Experiment gives unstrained ZnSnAs2 (I-42d) a band gap of 0.7 eV (polycrystal, thermal gap from Arrhenius slope of high-temperature conductivity). Calculations on chalcopyrite zinc tin arsenide (-2.4% uniaxial strain along [001]) with r2SCAN meta-GGA yield a theoretical band gap E$_{g}$ of 0.27 eV.

With r2SCAN meta-GGA, we obtain for trigonal HfTi$_{2}$C$_{2}$N (P3m1) a ρλ figure of merit for c-axis transport of 23.83 10⁻¹⁶ Ω m².